Calculated properties

| Crystal | Symmetry | Functional | Bulk modulus K [GPa] | lab value |
|---|---|---|---|---|
| tetragonal Sr2CdAlBi4 | I-4m2 | PET-OMAD-S (machine-learned potential) | 35 | - |
| Fe3Pt2Ni7 | Pmmm | MACE-MPA-0 (machine-learned potential) | 215 | - |
| AlGaSe$_3$ | R32 | DFT (PBEsol) | 76 | - |
| CoNi$_2$Ru | C2/m | PET-OMat-S (machine-learned potential) | 200 | - |
| PtS$_4$Sn | P$\bar{3}$m1 | PBE+D3(BJ) | 46 | - |
| Mg$_6$S$_3$SeTe$_2$ | P3m1 | PET-OMAD-S (machine-learned potential) | 45 | - |
| BiCl$_2$LiS | Cmcm | PBE+D3(BJ) | 38 | - |
| rock salt PbSe | Fm$\bar{3}$m | DFT (PBE) | 47 | bulk modulus = 54 GPa (clausthalite) |
| zinc blende Si$_{0.5}$Ge$_{0.5}$ | - | DFT (PBE) | 74 | - |
| CdHgTe2 | P3m1 | r²SCAN+D3(BJ) | 42 | - |
| N$_8$Si$_3$Zr$_3$ | Imm2 | MACE-MPA-0 (machine-learned potential) | 139 | - |
| CaMg2Bi2 | P-3m1 | DFT (PBEsol) | 38 | bulk modulus = 37 GPa (synchrotron XRD in a diamond anvil cell) |
| 2H-GaS | - | PBE+D3(BJ) | 35 | bulk modulus = 37 GPa |
| Pb2NbTiO6 | P4mm | MACE-MPA-0 (machine-learned potential) | 58 | - |
| FeInO$_3$ | R$\bar{3}$ | SevenNet-0 (machine-learned potential) | 168 | - |
| Ni | Fm-3m | vdW-DF-cx | 221 | bulk modulus = 190 GPa (fcc) |